Computed values

compound & symmetry & system & measured & theory & remark & result \\
\hline
ordered YAs0.75Sb0.25 & Cmmm & - & - & OFR2 & - & volume 25 Å³ per atom \\
ordered BeSe0.4Te0.6 & I-4m2 & - & - & r2SCAN meta-GGA & - & softest optical mode frequency at q = 0 (negative if unstable) 71.61 cm-1; ε∞ (isotropic average) 6.422; static refractive index n(0) averaged over directions 2.534; optical anisotropy Δn (ne − no) -0.005 \\
YScNi4Ga2 & P-6m2 & - & - & HISS+SOC & - & volume 15 Å³ per atom \\
wurtzite boron nitride & - & +2.4% uniaxial strain along [11-20] & BN (hexagonal (h-BN), P63/mmc): smallest direct gap = 6.4 eV (film, 300 K, photocurrent spectroscopy) & DFT (PBEsol) & - & calculated Eg^dir 7.928 eV \\
HfAuAl & F-43m & - & - & SCAN & - & E_form -0.8 eV per atom \\
tellurium trioxide & R-3c & +2.4% biaxial strain in the (0001) plane & unstrained TeO3 (R-3c): optical gap = 3.1 eV (at an unstated temperature, by diffuse reflectance) & MN12-SX & - & calculated band gap Eg 3.1 eV \\
Na2HgSiS4 & I-42m & - & - & MACE-MPA-0 (machine-learned potential) & - & bulk modulus B 36 GPa \\
Ta4NbMo & Amm2 & - & - & DFT (PBEsol) & - & volume 17 Å³ per atom \\
SrCuGe3 & I4mm & - & - & PET-OMat-S (machine-learned potential) & - & elastic stiffness coefficient c44 34.12 GPa; Poisson's ratio (Hill) 0.334; longitudinal sound speed in the polycrystalline material 3.939 km/s; transverse elastic wave velocity in the polycrystal 1.967 km/s; Debye temperature derived from elastic moduli 239.6 K \\
RuCuZnSn & F-43m & - & - & DFT (PBEsol) & doubtful: differences from other cells or methods may come from unequal k-meshes, smearings or other settings; without LO-TO splitting & highest optical phonon frequency at Γ 195 cm-1 \\
Mg3Cd5S5Te3 & P3m1 & - & - & PET-OMat-S (machine-learned potential) & without LO-TO splitting & highest optical phonon frequency at Γ 354 cm-1 \\
hcp Ag & P63/mmc & - & - & r2SCAN meta-GGA & without LO-TO splitting & highest optical phonon frequency at Γ 161 cm-1 \\